Simulation summary

MoS3 (molybdenum trisulfide), free-standing 2D crystal / HSE / calculated direct band gap: 1.407 eV
WMo3Te8 [Imm2], +1.2% uniaxial strain along [010] / rev-vdW-DF2 / calculated direct band gap: 0.917 eV
tetragonal potassium hexachlorostannate, +3% [001] uniaxial strain / rSCAN / calculated direct band gap: 3.267 eV
SiO2 (silica) [P6_222, No. 180], biaxially strained by +2% in the (0001) plane / HSE06@PBE / calculated direct band gap: 7.684 eV; vs measured: unstrained SiO2 (P42/mnm): optical gap = 8.75 eV (single crystal, 290 K, optical absorption threshold)